{"formula": "K2NaCuF6", "sg": "Fm-3m, cubic", "xc": "r2SCAN0", "remark": "doubtful", "calculated widest band gap in the vicinity of the Fermi level [eV]": 5.567}
{"formula": "Cd4Hg6Se4Te5S", "sg": "Pm, monoclinic", "xc": "DFT-r2SCAN", "E_f [eV/atom]": -0.4}
{"formula": "MgZr3N", "sg": "Cmcm, orthorhombic", "case": "neutral N self-interstitial (N_i), supercell size: 30 atoms", "xc": "vdW-DF-cx", "DOS within ~0.4 eV of EF [states/eV per atom]": 0.631}
{"formula": "Ca2Zn3Ge", "sg": "Pmc21", "case": "(110) surface, 11.4 Å film", "xc": "BEEF-vdW", "DOS within ~0.2 eV of EF [states/eV per atom]": 0.468}
{"formula": "Te2Se", "sg": "R3m", "case": "sheet, 2 layers", "xc": "rVV10", "energy of cleavage [J m⁻²]": 0.5}
{"formula": "TiPdAl", "sg": "P6_3/mmc, hexagonal", "case": "(10-10) surface, 7.7 Å slab", "xc": "DFT-r2SCAN", "DOS within ~0.2 eV of EF [states/eV per atom]": 0.927}
{"formula": "ZnHg2Te3", "sg": "Cmc2_1, orthorhombic", "xc": "TM", "remark": "doubtful: the gap is so narrow that the bands may be crossed or inverted", "calculated electronic band gap [eV]": 0.1}
{"formula": "FeGa", "sg": "R-3m, rhombohedral", "case": "In substitutional on Ga (InGa) (site 1 of 3), 1 of 13 replaced", "xc": "DFT-r2SCAN", "DOS within ~0.4 eV of EF [states/eV per atom]": 0.465, "DOS spin polarization near EF [%]": -61.68, "net spin magnetic moment per cell [μ_B]": 30.76, "largest local magnetic moment (spin contribution) [μ_B]": 2.701}
{"formula": "CoRuPt2Ni6Al6", "sg": "Imm2, orthorhombic", "xc": "MACE-MPA-0 (machine-learned potential)", "Debye temperature ΘD from the average sound velocity [K]": 356.6}
{"formula": "TaNbW6", "sg": "Cmmm, orthorhombic", "case": "neutral Nb-on-Ta antisite (NbTa), supercell size: 32 atoms", "xc": "DFT-PBEsol", "DOS within ~0.4 eV of EF [states/eV per atom]": 0.419}
{"formula": "Bi2OSF2", "sg": "Pmc21", "case": "(110) surface, 10.3 Å film", "xc": "DFT (LDA)", "remark": "doubtful: it includes the strain energy of another functional's geometry", "specific surface energy [J m⁻²]": 0.6}
{"formula": "HfPd2Cu", "case": "thin film exposing the (100) face, ~8 Å thick ({110} of the parent tetragonal lattice), outermost Cu replaced by Au", "xc": "vdW-DF-cx", "electron work function [eV]": 4.6}
{"formula": "In3GaAs2Sb2", "sg": "C2/m, monoclinic", "xc": "PET-MAD-S 1.6 (machine-learned potential)", "Voigt–Reuss–Hill shear modulus [GPa]": 26.86, "aggregate Young's modulus Y (VRH) [GPa]": 69.08, "polycrystalline Poisson's ratio ν (Hill average)": 0.286, "polycrystalline P-wave velocity [km/s]": 3.616, "transverse acoustic velocity vT in polycrystalline form [km/s]": 1.980, "Debye temperature ΘD from the average sound velocity [K]": 226.4}
{"formula": "TiAu2", "sg": "I4/mmm, tetragonal", "case": "Mg substitutional on Ti (MgTi), 20% Mg doping", "xc": "AM05", "DOS within ~0.4 eV of EF [states/eV per atom]": 0.540, "net spin magnetic moment per cell [μ_B]": 0.001, "largest local magnetic moment (spin contribution) [μ_B]": 0.000}
{"formula": "In7Ag", "sg": "P-6m2, hexagonal", "xc": "PET-OMat-S (machine-learned potential)", "maximum phonon frequency at Γ (simulation cell) [1/cm]": 107.8}
{"formula": "V2GaC MAX phase", "xc": "GAM", "remark": "doubtful: it includes the strain energy of another functional's geometry", "E_f [eV/atom]": -0.3}
{"formula": "Cr3Si-type trimolybdenum silicide", "case": "W substitutional on Si (WSi), 1 of 8 replaced", "xc": "r2SCAN+D3(BJ)-ATM+SOC", "DOS within ~0.4 eV of EF [states/eV per atom]": 0.547}
{"formula": "Sr2As", "sg": "I4/mmm, tetragonal", "case": "Bi substitutional on As (BiAs), 1 of 10 replaced", "xc": "r2SCAN+D3(BJ)-ATM", "remark": "doubtful: it includes the strain energy of another functional's geometry", "substitution energy [eV]": 0.5}
{"formula": "Sr2CaAg6", "case": "thin film exposing the (10-10) face, t_film ≈ 7 Å, surface ∥ parent {11-20}_hex, Cd replacing the outermost Ag", "xc": "HSEsol", "remark": "doubtful", "DOS within ~0.2 eV of EF [states/eV per atom]": 0.425}
{"formula": "Ag3Cu2Al3", "sg": "R3m, rhombohedral", "xc": "DFT-r2SCAN", "a-axis lattice constant [Å]": 2.846, "lattice constant c [Å]": 52.53}
{"formula": "TiPt3Se8", "sg": "P-3m1, trigonal", "case": "neutral missing Se atom (VSe) (site 3 of 4), 36-atom host supercell, chemical potentials taken from the elemental phases", "xc": "HSE06+D3(BJ)", "remark": "doubtful: it includes the strain energy of another functional's geometry", "formation enthalpy [eV]": 2.9}
{"formula": "tetragonal Pt3Al", "sg": "P4/mbm, tetragonal", "case": "As substitutional on Al (AsAl), 1 of 8 replaced", "xc": "DFT-HSE06", "DOS within ~0.4 eV of EF [states/eV per atom]": 0.375}
{"formula": "Zn2CdO3", "sg": "Cmc2_1, orthorhombic", "case": "(1 1 0) surface, 10.1 Å slab", "xc": "PBEsol+D3", "electron affinity χ [eV]": 4.9}
{"formula": "Ti3VAl2C2", "sg": "P-3m1", "case": "P substituting for C (site 3 of 3), 8.33% P", "xc": "HISS", "DOS within ~0.4 eV of EF [states/eV per atom]": 0.307}
{"formula": "Tl2Cu2SnSe4", "sg": "Fmm2, orthorhombic", "xc": "DFT-r2SCAN", "remark": "doubtful", "hole effective mass mh* harmonically averaged over directions [m_0]": 0.712}
{"formula": "NaLaNiWO6", "sg": "P2_1/m, monoclinic", "case": "neutral missing O atom (VO) (site 2 of 4), supercell size: 40 atoms", "xc": "DFT-r2SCAN", "net spin magnetic moment per cell [μ_B]": 6, "largest local magnetic moment (spin contribution) [μ_B]": 1.619}
{"formula": "silica", "sg": "Cc, monoclinic", "xc": "DFT-HSE06", "a-axis lattice constant [Å]": 5.091, "b [Å]": 8.732, "lattice constant c [Å]": 8.363, "measured": "a = 18.49, b = 4.991 Å (single crystal, single-crystal X-ray diffraction, on the paper's own axes)"}
{"formula": "Pt3Se4Te2", "sg": "Cm, monoclinic", "case": "2D slab, layer count 1", "xc": "DFT (LDA)", "remark": "doubtful", "VBM depth below vacuum [eV]": 5.2}
{"formula": "TiIn3Al4N8", "sg": "P3m1, trigonal", "xc": "DFT-PBEsol", "D_calc [g cm⁻³]": 5.057, "average nearest-neighbour interatomic distance [Å]": 1.944, "a-axis lattice constant [Å]": 6.533, "lattice constant c [Å]": 5.440, "mean bond length at the Ti site for 4-fold coordination [Å]": 1.926, "mean bond length at the In site for 4-fold coordination [Å]": 2.152}
{"formula": "Ca6SeTe2S3", "sg": "C2, monoclinic", "xc": "PET-OMat-S (machine-learned potential)", "V/N [Å^3/atom]": 27}
{"formula": "SnGe4SiN8", "sg": "F-43m, cubic", "case": "neutral Sn-on-Ge antisite (SnGe), supercell size: 28 atoms", "xc": "DFT-r2SCAN", "calculated widest band gap in the vicinity of the Fermi level [eV]": 2.296, "calculated HOMO-LUMO gap [eV]": 2.296}
{"formula": "Cs2Ni3S4", "sg": "P6_3/mmc, hexagonal", "case": "As substitutional on S (AsS) (site 1 of 2), 1 of 16 replaced", "xc": "r2SCAN+rVV10", "net spin magnetic moment per cell [μ_B]": 1, "largest local magnetic moment (spin contribution) [μ_B]": 0.243}